Q: What does r2SCAN meta-GGA give for rhombohedral Ga<sub>2</sub>Al<sub>5</sub>P<sub>7</sub> (#160)?
A: The density ρ is 2.845 g cm⁻³, the average nearest-neighbour interatomic distance is 2.368 angstrom, the length of lattice vector a is 3.869 angstrom, the length of lattice vector c is 66.33 angstrom and the average P-site bond length (4 nearest neighbors) is 2.369 angstrom.

Q: What does r2SCAN meta-GGA give for BaTiAs2 (P63/mmc)?
A: The density ρ is 5.642 g cm⁻³, the average nearest-neighbour interatomic distance is 2.800 angstrom, the length of lattice vector a is 3.963 angstrom, the length of lattice vector c is 14.50 angstrom and the average Ti-site bond length (6 nearest neighbors) is 2.659 angstrom.

Q: What does r2SCAN meta-GGA give for tetragonal Ba<sub>2</sub>Ca<sub>2</sub>Sb<sub>2</sub>O (#139)?
A: The density ρ is 4.779 g cm⁻³, the average nearest-neighbour interatomic distance is 2.836 angstrom, the length of lattice vector a is 4.904 angstrom, the length of lattice vector c is 17.75 angstrom and the average Sb-site bond length (9 nearest neighbors) is 3.460 angstrom.

Q: What does r2SCAN meta-GGA give for MnP-type zirconium monotelluride?
A: The density ρ is 7.333 g cm⁻³, the average nearest-neighbour interatomic distance is 2.884 angstrom, the length of lattice vector a is 7.434 angstrom, the unit cell dimension b is 3.811 angstrom, the length of lattice vector c is 6.997 angstrom and the average Zr-site bond length (8 nearest neighbors) is 3.045 angstrom.
In experiments on it, a = 7.391, b = 3.772, c = 6.943 Å (293 K, diffraction, on the paper's own axes).

Task: estimate the r²SCAN+D3(BJ) result for monoclinic Sn<sub>2</sub>S<sub>3</sub>Te (#12).
Answer: density ρ 4.979 g cm⁻³, average nearest-neighbour interatomic distance 2.632 angstrom, length of lattice vector a 12.49 angstrom, unit cell dimension b 7.536 angstrom, length of lattice vector c 9.016 angstrom and lattice parameter β (conventional cell) 133.6 °

Task: estimate the r2SCAN meta-GGA result for B7As2Sb5 (R3m).
Answer: density ρ 5.874 g cm⁻³, average nearest-neighbour interatomic distance 2.180 angstrom, length of lattice vector a 3.626 angstrom, length of lattice vector c 62.14 angstrom and average B-site bond length (4 nearest neighbors) 2.221 angstrom

Q: What does GGA-PBEsol give for orthorhombic WCo (#51)?
A: The density ρ is 15.88 g cm⁻³, the average nearest-neighbour interatomic distance is 2.570 angstrom, the length of lattice vector a is 4.244 angstrom, the unit cell dimension b is 2.637 angstrom, the length of lattice vector c is 4.537 angstrom and the average Co-site bond length (12 nearest neighbors) is 2.613 angstrom.

Q: What does HSE06 hybrid DFT give for monoclinic CsKCd<sub>2</sub>SPo<sub>2</sub> (#8)?
A: The density ρ is 5.281 g cm⁻³, the average nearest-neighbour interatomic distance is 2.865 angstrom, the length of lattice vector a is 14.94 angstrom, the unit cell dimension b is 4.719 angstrom, the length of lattice vector c is 8.881 angstrom and the lattice parameter β (conventional cell) is 121.8 °.

Task: estimate the GGA-PBEsol result for alpha-lithium gallium oxide.
Answer: density ρ 5.105 g cm⁻³, average nearest-neighbour interatomic distance 2.036 angstrom and mean bond length at the Li site for 2-fold coordination 2.138 angstrom
Experiment gives LiGaO2 (phase not stated) a density of 4187 kg/m³ (single crystal, orthorhombic 2mm).

Q: What does r2SCAN meta-GGA give for orthorhombic ZrSi (zirconium monosilicide) (#63)?
A: The density ρ is 4.768 g cm⁻³, the average nearest-neighbour interatomic distance is 2.755 angstrom, the length of lattice vector a is 3.766 angstrom, the unit cell dimension b is 6.502 angstrom, the length of lattice vector c is 6.787 angstrom and the average Zr-site bond length (10 nearest neighbors) is 3.083 angstrom.
In the lab, it shows a = 3.752, b = 9.9, c = 3.749 Å (powder, Debye-Scherrer X-ray diffraction, on the paper's own axes). In the lab, ZrSi (FeB type, Pnma) shows a density of 5.65 g/cm³ (x-ray).

Q: What does r2SCAN meta-GGA give for cubic Sc<sub>6</sub>Zn<sub>2</sub>CO (#225)?
A: The density ρ is 4.121 g cm⁻³, the average nearest-neighbour interatomic distance is 2.386 angstrom, the length of lattice vector a is 8.839 angstrom, the mean bond length at the O site for 6-fold coordination is 2.221 angstrom and the mean bond length at the C site for 6-fold coordination is 2.199 angstrom.

Task: estimate the r2SCAN meta-GGA result for trigonal ZnTiN<sub>2</sub> (zinc titanium nitride) (#156).
Answer: density ρ 5.516 g cm⁻³, average nearest-neighbour interatomic distance 1.984 angstrom, length of lattice vector a 3.070 angstrom, length of lattice vector c 5.211 angstrom and average Ti-site bond length (6 nearest neighbors) 2.093 angstrom